First-principles data

- YCu3P2 [P-3m1]: PET-MAD-S 1.6 (machine-learned potential) volume 14.8 Å^3/atom
- HfZr3Ti3In [P3m1], (2+2) SL: PET-OMat-S (machine-learned potential) volume 20.8 Å^3/atom
- MgNbFe2 [Fm-3m]: MACE-MPA-0 (machine-learned potential) volume 14.2 Å^3/atom
- FePdNi4 [P-3m1], 1 + 1 superlattice: EAM (force field) volume 11.8 Å^3/atom
- Sc3TiPt2 [P4/mmm]: DFT (PBEsol) volume 18.1 Å^3/atom
- BaPbTi2S6 [P4/mmm], (1+1) SL: HSE06 hybrid DFT volume 21.7 Å^3/atom
- Ag3Pt [Pm-3m]: r2SCAN meta-GGA volume 16.7 Å^3/atom
- Ti4ZnGaN2 [P-3m1], (2+2) SL: PET-OMAD-S (machine-learned potential) volume 12.7 Å^3/atom
- cubic perovskite BZO: DFT (PBEsol) volume 14.6 Å^3/atom [observed: volume 14.73 Å³/atom (diffraction)]
- ordered Hf0.5Zr0.5Ge [P2_1/m], (4+4) SL: SevenNet-l3i5 (machine-learned potential) volume 18.8 Å^3/atom
- MgCN2 [R-3m]: r2SCAN meta-GGA volume 10.8 Å^3/atom
- AuAlZn [P4/mmm], (2+2) SL: optPBE-vdW volume 19.0 Å^3/atom